First-principles data

Q: What does linear response in r2SCAN give for Y8C3O [R-3m]?
A: The electron-phonon coupling λ is 0.28.

Q: What does linear response in r2SCAN give for Hf4ZnN2 [Cmcm]?
A: The electron-phonon coupling λ is 0.29.

Task: estimate the linear response in PBEsol result for NbRhSi [Pnma].
Answer: electron-phonon coupling λ 0.137

Task: estimate the linear response in r2SCAN result for Sc8InS4 [I4/m].
Answer: electron-phonon coupling λ 0.17

Q: What does linear response in r2SCAN give for perovskite LaPdO3?
A: The electron-phonon coupling λ is 1.00.

Q: What does linear response in r2SCAN give for NbV2C2 [R-3m]?
A: The electron-phonon coupling λ is 0.39.

Q: What does linear response in r2SCAN give for Ti2CN [P4/mmm]?
A: The electron-phonon coupling λ is 0.49.

Task: estimate the linear response in r2SCAN result for orthorhombic Mo2C.
Answer: electron-phonon coupling λ 0.69
Experimentally, it has an electron–phonon coupling constant of 0.51 (polycrystal, by McMillan's formula, inverted McMillan formula).

Task: estimate the linear response in r2SCAN result for HgIn4Te3 [P2/c].
Answer: electron-phonon coupling λ 0.74

Q: What does linear response in r2SCAN give for ThNbC2 [Pnma]?
A: The electron-phonon coupling λ is 0.44.

Q: What does linear response in r2SCAN give for Zr3CuO [Cmcm]?
A: The electron-phonon coupling λ is 0.73.

Task: estimate the linear response in PBEsol result for rocksalt LaO [Fm-3m].
Answer: electron-phonon coupling λ 0.56
In the lab, LaO (Fm-3m) shows an electron–phonon coupling constant of 0.68 (polycrystal, by McMillan's formula, McMillan equation).